First-principles data

KZn4As2P (P4/mmm) by r2SCAN+rVV10 → heat of formation -0.4 eV per atom
Sc5CN4 (I4/m) by DFT-r2SCAN → net spin moment 0.0 μB per atom
MgZn2Te2Se (Cmc2_1) by r2SCAN+rVV10 → crystallographic density D_x 4.90 g/cm³, formation energy with respect to competing phases 47 meV per atom, energy of cohesion 2.93 eV per atom
intermetallic LaCu3 (Cmcm) by DFT-r2SCAN → heat of formation -0.1 eV per atom
LaSF (P4/nmm) by r2SCAN+rVV10 → bulk modulus 102 GPa
Tb4SiSe3 (I4/mmm) by DFT-r2SCAN (remark: 96% if the elements aren't told apart) → dominant facet family's share of the equilibrium crystal shape (ECS) area 64 %
intermetallic MnIr7 (Fm-3m) by DFT-r2SCAN → heat of formation -0.1 eV per atom
SrFeSbO5 (P-1) by DFT-r2SCAN → crystallographic density D_x 5.28 g/cm³, energy of cohesion 5.02 eV per atom
pyrite-type magnesium ditelluride by r2SCAN+rVV10 → heat of formation -0.7 eV per atom
cesium tetraperoxotantalate(V) (I-42m), (101) slab by DFT-r2SCAN → IP 3.7 eV
intermetallic Sr7Au3 (P6_3mc) by r2SCAN+rVV10 → atomic volume 38 Å3/atom [experiment: volume = 38.00 Å³/atom (diffraction)]
B4 magnesium sulphide(10-10) surface by r2SCAN+rVV10 (remark: about 0.3 eV less on a face of like energy) → electron affinity at the semilocal level 2.60 eV, ionization potential (semilocal DFT) 6.86 eV